Calculated properties

FeVO4 (Cmcm), +0.75% shear strain between [001] and [010]; AM05+U (remark: not the ground state); largest spin moment on one atom 4.274 μB; vs experiment: unstrained FeVO4 (P-1): ordered moment = 4.51 μB (for Fe, the largest of three sites, along the ellipse's major axis, at 2 K, by neutron diffraction)
tetragonal ordered W0.75Mo0.25O3 (P4/mmm), +1.2% biaxial strain in the (110) plane; SevenNet-0 (machine-learned potential); energy relative to the unstrained cell 4.946 meV/atom; mean in-plane stress, positive in tension 4.520 GPa